We ran PET-OMat-S (machine-learned potential) on Li5NBr2 [Immm] (+3.38% shear, axes [010] and [100]) and found that its total energy per atom referenced to zero strain is 1.332 meV per atom and its stress in shear is 0.734 GPa.
When ZnVN2 [R-3m] (using the MgVN2 cell parameters) is calculated with LDA, the DOS near EF (about ±0.2 eV) is 0.611 states/eV per atom and the average vF is 2.805 10⁵ m/s.
We ran HSE12s on MnCo2Sn [Fm-3m] (remark: doubtful; without LO-TO splitting) and found that its highest-frequency Γ mode without LO–TO splitting is 207 cm^-1.
We ran PBEsol on Cd4SeTe3 [Amm2] and found that its lowest zone-center optical phonon frequency (negative if imaginary) is 27.25 cm^-1, its κl,avg (300 K) is 4.412 W m⁻¹ K⁻¹ and its mean phonon thermal conductivity κph at 300 K, excluding phonon-isotope scattering is 4.469 W m⁻¹ K⁻¹.
When TiSb2O6F2 [P-3] is calculated with HISS, the calculated electronic band gap is 5.48 eV.
When CH2N4 (P1) is measured, a = 3.725, b = 4.773, c = 4.936 Å (293 K, X-ray diffraction, on the paper's own axes). We ran rVV10 on CH2N4 [P1] and found that its lattice parameter c is 4.935 Å, its density is 1.621 g/cm3, its avg. NN distance rNN is 1.175 Å, its shortest N nearest-neighbour distance is 1.061 Å and its longest N–neighbour distance in the first coordination sphere is 1.370 Å.
We ran HSE06 on Sb2S5 [C2/c] and found that its heat of formation is 0.09 eV per atom.
We ran HISS on Ni2VPO7 [Cm] and found that its magnetization M is 0.36 μB per atom.
When La3Zn [P4/mmm] is calculated with r2SCAN, the heat of formation is -0.17 eV per atom.
When Co2PdPt5 [I4/mmm] (+1.2% uniaxial strain along [001]) is calculated with r2SCAN (remark: without LO-TO splitting), the highest-frequency Γ mode without LO–TO splitting is 233 cm^-1.
When BeZn4S5 [I-4m2] ((001)-plane biaxial strain: +1.2%) is calculated with HISS, the lowest zone-center optical phonon frequency (negative if imaginary) is 76.48 cm^-1.
We ran PET-MAD-S 1.6 (machine-learned potential) on TiPd2 [Immm] (remark: doubtful: it relaxed to a cell whose proportions differ from the given one's by over 8%) and found that its heat of formation is -0.66 eV per atom.